Computed values

rhombohedral Cu2MoBr6 (space group R-3, no. 148) / r²SCAN+rVV10 (remark: doubtful: the run may have ended in a false, metastable or unconverged electronic or spin state) / average DOS within approximately ±0.2 eV of the Fermi level: 1.128 states/eV per atom / spin polarisation of the electronic states near the Fermi level: -44.42 % / maximum atom-resolved spin moment: 2.334 μ_B
TaS2 (space group R-3m), -0.8% uniaxial strain along [1-100] / HSE06+D3(BJ) / calculated E_gap: 0.00 eV
monoclinic Sr2PbS4 (space group P21/m, no. 11), in the Sr2GeS4 lattice / r2SCAN / nearest-neighbor distance averaged over all atoms: 2.589 Å / mean distance d_avg of the 4 nearest atoms from the Pb site: 2.445 Å
monoclinic In2AlP3 (space group Cm, no. 8) / HSE06 / formation energy per atom: -0.06 eV/atom
tetragonal KAg2PS4 (space group I-42m, no. 121) / r2SCAN / formation energy per atom: -0.62 eV/atom
monoclinic Sc5GaN6 (space group Cm, no. 8) / TM / calculated E_gap: 2.55 eV
B19′ NiTi, uniaxial strain ∥ [100]: +2% / r2SCAN (remark: without LO-TO splitting) / highest optical phonon frequency at Γ: 259 1/cm
thortveitite-type Y2Si2O7, -0.75% biaxial strain parallel to (100) / HSE06+BSE / BSE refractive index at 589 nm: 1.851 [measured: unstrained Y2Si2O7 (phase not stated): refractive index = 1.731 (at 589 nm, least principal value)]
tetragonal Ti2PtAu (space group P4/mmm, no. 123), in the Ti2PtPd lattice / LDA (VWN) / net magnetization: 0.00 μB/atom
tetragonal CuGaSiSe4 (space group I-4, no. 82) / r2SCAN / hole effective mass (harmonic mean over directions): 0.463 m₀
cubic BAs (space group F-43m, no. 216) / HSE06 / cell volume per atom: 13.6 Å3/atom [measured: volume = 13.63 Å³/atom (diffraction)]
cinnabar-type HgSe (space group P3221) / HSE06+D3(BJ) / frequency of the lowest Γ-point optical mode (negative values denote imaginary frequencies): 28.55 1/cm
monoclinic PNO (space group Cc, no. 9), +3% biaxial strain parallel to (001) / HSE06 / cell volume per atom: 13.3 Å3/atom
monoclinic Na4AgF4Br (space group Cm, no. 8) / PET-MAD-S 1.6 (machine-learned potential) / ω_max(Γ) of the simulation cell: 357.3 1/cm
zinc-blende InSb, +4.5% biaxial strain parallel to (111) / PBEsol / frequency of the lowest Γ-point optical mode (negative values denote imaginary frequencies): 154.3 1/cm / direction-averaged lattice contribution to the thermal conductivity at 300 K: 10.14 W/(m·K) / κ_ph(300 K) perpendicular to the c axis: 9.989 W/(m·K) / phonon thermal conductivity along the c-axis at 300 K: 10.46 W/(m·K) / isotropic average of the lattice thermal conductivity tensor at 300 K in the absence of isotopic disorder: 10.19 W/(m·K) [measured: InSb (F-43m): thermal conductivity = 18 W/(m K) (1e+17 carriers per cm³, 273 K, n-type); unstrained InSb (F-43m): thermal conductivity = 18 W/(m K) (300 K), thermal conductivity = 16 W/(m K) (300 K, lattice part)]
Ag2CdGeSe4 (space group I-4) / PBEsol / formation energy per atom: -0.26 eV/atom
cubic Pd6HfSn (space group Fm-3m, no. 225) / PBEsol+DMFT / maximum long-time d-shell magnetic moment in the paramagnetic phase: 0.014 μ_B / maximum short-time (τ = 0) d-shell moment: 0.698 μ_B / m*/m_band: 1.016
orthorhombic CdBe4S2Se3 (space group Imm2, no. 44) / LDA / cell volume per atom: 17.2 Å3/atom
ZnSnSeO6 (space group P312) / PBEsol / frequency of the lowest Γ-point optical mode (negative values denote imaginary frequencies): 103.5 1/cm
trigonal GaAlNAs (space group P3m1, no. 156) / r2SCAN (remark: without LO-TO splitting) / highest optical phonon frequency at Γ: 720 1/cm
rhombohedral Ca2Ni3Sn (space group R-3m, no. 166) / SevenNet-l3i5 (machine-learned potential) / elastic stiffness constant C44: 29.69 GPa / ν_VRH: 0.325 / longitudinal acoustic velocity (polycrystalline average): 4.615 km s⁻¹ / polycrystalline transverse sound velocity: 2.353 km s⁻¹ / θ_D from the mean sound velocity: 300.0 K
ZrPb2 (space group Cmcm) / MACE-MPA-0 (machine-learned potential) / bulk modulus K: 72 GPa
tetragonal LiBiOSe (space group P4/nmm, no. 129), -2.25% biaxial strain parallel to (001) / r2SCAN / unit-cell parameter a: 3.884 Å / c lattice constant: 9.178 Å / density ρ: 7.456 g/cc / nearest-neighbor distance averaged over all atoms: 2.416 Å / smallest first-neighbour distance of oxygen: 2.316 Å / longest O–neighbour distance in the first coordination sphere: 2.316 Å
CsRbOsO2F4 (space group Cm) / SevenNet-l3i5 (machine-learned potential) / bulk modulus K: 17 GPa
tetragonal TiMoRu (space group P4/nmm, no. 129) / r²SCAN+SOC (remark: doubtful: it includes the strain energy of another functional's geometry) / formation energy per atom: -0.28 eV/atom
orthorhombic ordered In0.8Ga0.2P0.8As0.2 (space group Imm2, no. 44) / PET-MAD-S 1.6 (machine-learned potential) / formation energy per atom: -0.38 eV/atom
orthorhombic ordered TiW0.5Mo0.5SSe3 (space group Pmm2, no. 25), +2% biaxial strain parallel to (010) / r²SCAN+D3(BJ) (remark: without LO-TO splitting) / highest optical phonon frequency at Γ: 382 1/cm
wurtzite GaP, -1.5% biaxial strain parallel to (11-20) / PBEsol / frequency of the lowest Γ-point optical mode (negative values denote imaginary frequencies): 69.40 1/cm / direction-averaged lattice contribution to the thermal conductivity at 300 K: 108.5 W/(m·K) / κ_ph(300 K) perpendicular to the c axis: 111.7 W/(m·K) / phonon thermal conductivity along the c-axis at 300 K: 102.3 W/(m·K) / isotropic average of the lattice thermal conductivity tensor at 300 K in the absence of isotopic disorder: 120.1 W/(m·K) [measured: GaP (F-43m): thermal conductivity = 0.77 W/(cm K) (300 K, n-type); unstrained GaP (F-43m): thermal conductivity = 77 W/(m K) (300 K, handbook value), thermal conductivity = 110 W/(m K) (300 K)]
rhombohedral KNbO3, uniaxial strain ∥ [11-20]: +1.5% / HSE06 / calculated E_g^dir: 4.454 eV
Sb4S4I3Cl (space group Cm) / evGW0@r²SCAN / calculated E_gap: 1.61 eV
cubic GdRu2 (space group Fd-3m, no. 227) / r2SCAN (remark: not the ground state; doubtful; without LO-TO splitting) / highest optical phonon frequency at Γ: 246 1/cm
orthorhombic Ti3Nb3Pt2 (space group Pmm2, no. 25) / MACE-MPA-0 (machine-learned potential) (remark: without LO-TO splitting) / highest optical phonon frequency at Γ: 313 1/cm